First-principles data

## K5H4Br (R-3m)
DD-r²SCANH results
calculated bandgap energy: 6.3 eV

## LiCN (Pnma), +2.4% shear strain between [001] and [010]
r²SCAN0 results
calculated bandgap energy: 8.4 eV

## Zr3Se5Te (R3), -4.5% biaxial strain in the (0001) plane, other dimensions held
GGA-PBEsol results
calculated bandgap energy: 0.0 eV

## Ru6In5Sn (Cmmm), +2% biaxial strain in the (001) plane
r2SCAN meta-GGA results
calculated bandgap energy: 0.0 eV

## TiNbCu4Al2 (P4/mmm)
r2SCAN meta-GGA results
calculated bandgap energy: 0.0 eV

## ZrTi4Ir (C2/m)
PBEsol+DMFT results
calculated bandgap energy: 0.0 eV

## CuAg2In2 (P-3m1)
BLYP results
calculated bandgap energy: 0.0 eV

## Hf4N3 (R-3m), -1.5% biaxial strain in the (0001) plane
GGA-PBEsol results
calculated bandgap energy: 0.0 eV

## Pb3Hg5Se8 (P3m1)
HSE06 hybrid DFT results
calculated bandgap energy: 0.5 eV

## La4SnAsTe2 (P2/m), on the lattice of La4GeAsTe2
r2SCAN meta-GGA results
calculated bandgap energy: 0.0 eV

## Sr2Au2Bi (P4/mbm)
HSEsol results
calculated bandgap energy: 0.0 eV

## B4NP2As (Pmm2), at 3 GPa
HSEsol results
calculated bandgap energy: 0.0 eV

## Mg3MoN4 (Pmn2_1), +1.5% biaxial strain in the (010) plane, other dimensions held
GLLB-SC results
calculated bandgap energy: 4.9 eV

## YTaN2O (P3_221)
HSE06 hybrid DFT results
calculated bandgap energy: 2.9 eV
measured: YTaN2O (alloy, Pnma): band gap = 2.1 eV (diffuse reflectance)

## Nb2TaVPb4Sb4 (I4mm)
MGGAC results
calculated bandgap energy: 0.0 eV

## Zn5HgSe3Te3 (P3m1), at 0.5 GPa
HSE12 results
calculated bandgap energy: 1.5 eV

## SnGe8C (R3m)
DFT-LDA results
calculated bandgap energy: 0.0 eV

## La3Al2In4 (C2/m)
HSE06 hybrid DFT results
calculated bandgap energy: 0.0 eV

## BaCu2Se2 (Pnma), +1.2% biaxial strain in the (001) plane
GW (G0W0 from HSE06) results
calculated bandgap energy: 1.6 eV
measured: unstrained BaCu2Se2 (Pnma): band gap = 1.63 eV (diffuse reflectance)

## TiRhAgSn (F-43m)
PBEsol+DMFT results
calculated bandgap energy: 0.0 eV

## CoPd2PtTe6 (R-3)
HSE06 hybrid DFT results
calculated bandgap energy: 0.0 eV

## MgNa2SnSe4 (I-4)
GGA-PBEsol results
calculated bandgap energy: 1.7 eV

## LuScSe2 (P-3m1)
DFT-LDA results
calculated bandgap energy: 0.0 eV

## NaLaIn2I6 (R3), -4.5% uniaxial strain along [0001], other dimensions held
Hartree-Fock results
calculated bandgap energy: 8.5 eV